{"compound": "C6H8I4N4Pb", "space_group": "C2/c", "experimental value": "volume = 17.26 Å³/atom (223 K, diffraction)", "method": "r2SCAN+rVV10", "V/N [A^3/atom]": 17.0}
{"compound": "Na2Sb5O3(SCN)2F9", "space_group": "P-1", "method": "r2SCAN+rVV10", "conduction-band effective mass [m0]": 4.40}
{"compound": "Na3Pm2BiTe6", "space_group": "C2/m", "method": "r2SCAN+rVV10", "remark": "4f levels left out", "formation energy relative to the convex hull [meV/atom]": 6, "ρ [g cm⁻³]": 5.69, "formation energy with SOC [eV per atom]": -1.232}
{"compound": "La2IrAl3", "space_group": "R-3m", "method": "DFT-r2SCAN", "plasma energy ħω_p [eV]": 3.39, "RMS Fermi velocity [×10⁵ m/s]": 5.10, "resistivity–mean free path product (ρλ) [×10⁻¹⁶ Ω m²]": 23.5, "minimum plasma frequency [eV]": 3.31, "maximum plasma energy ħω_p [eV]": 3.53, "resistivity × MFP along the best axis [×10⁻¹⁶ Ω m²]": 23.3}
{"compound": "Rb2MgZn3F12", "space_group": "R-3m", "method": "DFT-r2SCAN", "Bader volume averaged over Rb sites [Å^3]": 29.7, "Bader volume averaged over Mg sites [Å^3]": 4.4, "Bader volume averaged over Zn sites [Å^3]": 7.5, "Bader volume averaged over F sites [Å^3]": 14.9}
{"compound": "C14H12MnN6O6", "space_group": "P2_1/c", "method": "r2SCAN+rVV10", "splitting between the top valence band and the next same-spin band [eV]": 0.00, "absolute energy difference between the majority- and minority-spin VBMs [eV]": 1.06}
{"compound": "Ti2V2Mo5", "space_group": "P1", "method": "DFT-r2SCAN", "Fermi-level DOS projected onto Ti 3d orbitals (per eV per Ti atom)": 1.00, "Fermi-level DOS projected onto V 3d orbitals (per eV per V atom)": 1.07, "Fermi-level DOS projected onto Mo 4d orbitals (per eV per Mo atom)": 0.52}
{"compound": "C14H13BClF2N3O", "space_group": "P-1", "method": "r2SCAN+rVV10", "me* (DOS) [m0]": 5.0, "conduction-band effective DOS at 300 K [per cm³]": 2.8e+20, "energy distance from the lowest conduction band to the next [eV]": 0.04, "effective hole mass [m0]": 3.0, "DOS effective mass m*_DOS (holes) [m0]": 3.1, "effective valence band density of states (300 K) [per cm³]": 1.4e+20}
{"compound": "YbCdGe", "space_group": "P-62m", "method": "DFT-r2SCAN", "solar absorptance of an opaque sample [%]": 48, "luminous transmittance T_lum for a 10 nm thin film [%]": 15, "hyperbolic bandwidth [eV]": 0.00, "absorptive part ε2 of the interband dielectric function averaged from 800 to 2500 nm": 25}
{"compound": "BaYCuSe3", "space_group": "Cmcm", "method": "r2SCAN+rVV10", "effective electron mass in the a direction [m0]": 0.34, "conduction-band effective mass along b [m0]": 0.83, "c-axis electron effective mass [m0]": 0.91}
{"compound": "Sr2BiFeO6", "space_group": "Fm-3m", "method": "r2SCAN+U", "EFG Vzz (O) [×10²¹ V/m²]": 10.9, "EFG asymmetry (O)": 0.00, "abs(CQ) for O [MHz]": 6.76, "highest-frequency O NQR line [MHz]": 2.03}
{"compound": "Sr3In9Sn2", "space_group": "Immm", "method": "DFT-r2SCAN", "real permittivity ε′ at 633 nm": -6.1, "Im(ε) at 633 nm": 24}
{"compound": "Nb3V3B4", "space_group": "Amm2", "method": "DFT-r2SCAN", "Fermi-level DOS projected onto Nb 4d orbitals (per eV per Nb atom)": 0.29, "Fermi-level DOS projected onto V 3d orbitals (per eV per V atom)": 0.61, "Fermi-level DOS projected onto B 2p orbitals (per eV per B atom)": 0.073}
{"compound": "Rb2NaCoH6", "space_group": "Fm-3m", "method": "DFT-r2SCAN", "Rb 4p electron count per atom (filled states)": 6.0, "centre of gravity of the occupied Rb 4p states with respect to the top of the valence band [eV]": -10.52, "Co 3d electron count per atom (filled states)": 7.9, "centre of gravity of the occupied Co 3d states with respect to the top of the valence band [eV]": -0.53, "H 1s electron count per atom (filled states)": 1.4, "centre of gravity of the occupied H 1s states with respect to the top of the valence band [eV]": -2.41}
{"compound": "KC2O4N5·2H2O", "space_group": "P1", "method": "DFT-HSE06", "theoretical Eg^dir [eV]": 3.86, "theoretical Eg^SOC [eV]": 3.82}
{"compound": "Hf2TiPt4Sb4", "space_group": "I-42m", "method": "DFT-r2SCAN", "conduction-band effective mass [m0]": 0.41}